Computed values

Task: estimate the DFT-r2SCAN result for rock-salt ZrN [#225].
Answer: density of states within about 0.2 eV of the Fermi level 0.327 states/eV per atom, mean Fermi velocity 10.39 10⁵ m/s, shear modulus (Hill average) 157.0 GPa, Young's modulus (Hill average) 393.3 GPa, elastic constant C11 562.6 GPa and elastic constant C12 116.3 GPa
When it is measured, the shear modulus is 160 GPa, the Young's modulus is 392 GPa (polycrystal, sound velocity), the C11 is 471 GPa (295 K, neutron scattering) and the C12 is 88 GPa (rock salt).

Q: What does DFT-PBE give for a 2D form of In1 Sb1 Se1 Te2 (remark: doubtful)?
A: The electron affinity is 4.34 eV.

Task: estimate the DFT-PBE result for a 2D form of O2 Pb1 Sn1.
Answer: lattice constant a 4.154 Å, lattice constant b 7.397 Å, mean distance to the nearest neighbour 2.220 Å, height between the outermost atoms 2.463 Å, shortest distance from Pb to its first shell of neighbours 2.347 Å and longest distance from Pb to its first shell of neighbours 2.370 Å

Task: estimate the DFT-r2SCAN result for TiNbMo4 [P2/m] (at 6 GPa).
Answer: longest distance from Ti to its first shell of neighbours 3.123 Å and change in volume -2.511 %

Q: What does DFT-r2SCAN give for WMo [Amm2]?
A: The density of states within about 0.2 eV of the Fermi level is 0.472 states/eV per atom.

Q: What does PET-OMAD-S (machine-learned potential) give for YScAlN3 [Cm] (+3% uniaxial strain along [010])?
A: The energy relative to the unstrained cell is 8.209 meV/atom and the uniaxial stress, positive in tension is 7.730 GPa.

Q: What does Stillinger-Weber (force field) give for monoclinic ordered Cd₀.₇₅Zn₀.₂₅Se [#4] ([001] axis strained by +1.5%, remaining dimensions unchanged)?
A: The energy relative to the unstrained cell is 1.813 meV/atom and the uniaxial stress, positive in tension is 1.472 GPa.

Q: What does DFT-PBE give for tetragonal C2 Mo1 Ta1 [#123] (+2% uniaxial strain parallel to [110])?
A: The volume is 11.0 Å³/atom.

Task: estimate the WC result for hexagonal Re1 S8 Sn3 [#187] (at the lattice parameters of Mo₃ReS₈) (remark: doubtful).
Answer: largest spin moment on one atom 0.000 μB

Q: What does DFT-r2SCAN give for tetragonal Br2 Pb1 [#136] (remark: without LO-TO splitting)?
A: The highest zone-center phonon is 150 cm-1.

Task: estimate the MACE-MPA-0 (machine-learned potential) result for trigonal ordered Sn₀.₃₇₅Ge₀.₆₂₅ [#156] (+2.25% uniaxial strain parallel to [112̄0]).
Answer: volume 28.0 Å³/atom

Q: What does PBE+D3 give for neighborite (NaMgF₃) (+1.5% uniaxial strain parallel to [100])?
A: The energy relative to the unstrained cell is 0.918 meV/atom and the uniaxial stress, positive in tension is 1.581 GPa.

Task: estimate the PET-OMat-S (machine-learned potential) result for orthorhombic Mn1 Rb2 Te2 [#72].
Answer: volume 41.0 Å³/atom
When it is measured, the volume is 39.08 Å³/atom (diffraction).

Q: What does DFT-PBE give for hexagonal Co6 Li1 N4 [#187]?
A: The magnetic moment is 0.29 μB/atom.

Q: What does RPBE give for a 2D form of S1 Se1 Ti1 (remark: doubtful)?
A: The work function is 5.37 eV.

Q: What does DFT-PBEsol give for tetragonal Cs1 F6 Na1 Rb1 Sc1 [#129] (remark: doubtful)?
A: The electron effective mass is 7.12 m_e.